| compound | symmetry | system | theory | remark | result | experimental value |
|---|---|---|---|---|---|---|
| HfTi3C2Se2 | P3m1 | - | PET-OMat-S (machine-learned potential) | - | shear modulus (Hill average) 111.8 GPa; Young's modulus (Hill average) 270.2 GPa; elastic constant C11 292.9 GPa; elastic constant C12 74.41 GPa; elastic constant C13 91.93 GPa; elastic constant C33 290.4 GPa | - |
| Pb2CuReO6 | Fm-3m | - | vdW-DF2 | doubtful: the run may have ended in a false, metastable or unconverged electronic or spin state | magnetic moment 0.00 μB per atom | - |
| C2H3P | Cmc21 | at 4.5 GPa | PET-OMat-S+D3(BJ) (machine-learned potential) | doubtful: it relaxed to a cell whose proportions differ from the given one's by over 8% | volume 9.7 Å³ per atom | - |
| Nb6NiCu | Pm-3 | - | GGA-PBEsol | - | lowest optical phonon at the zone centre (negative if imaginary) 104.4 cm⁻¹ | - |
| Fe2CoPtNi2 | P4mm | - | PET-OMat-S (machine-learned potential) | - | lowest optical phonon at the zone centre (negative if imaginary) 75.82 cm⁻¹ | - |
| Ga7P2As3Sb2 | R3m | - | TM | doubtful: it includes the strain energy of another functional's geometry | formation energy -0.21 eV per atom | - |
| MgGa2Te4 | I422 | at 2 GPa | HSE12s | - | theoretical band gap 0.17 eV | - |
| MgCdSe2 | I-42d | - | HSE06 | - | volume 27.6 Å³ per atom | - |
| BaSrCuAsO | P-1 | - | r2SCAN+D4 | - | volume 22.7 Å³ per atom | - |
| C4Cl4S3 | P-1 | - | MACE-MPA-0+D3(BJ) (machine-learned potential) | doubtful: it relaxed to a cell whose proportions differ from the given one's by over 8% | volume 22.4 Å³ per atom | volume = 21.18 Å³/atom (180 K, diffraction) |
| Sr2ZrTiO6 | C2/m | - | GGA-PBEsol | - | lowest optical phonon at the zone centre (negative if imaginary) 60.81 cm⁻¹ | - |
| MnRu3Co2 | Amm2 | - | r²SCAN | doubtful: a missing or small moment may come from starting with too little spin, or none | density of states within about 0.2 eV of the Fermi level 1.083 states/eV per atom | - |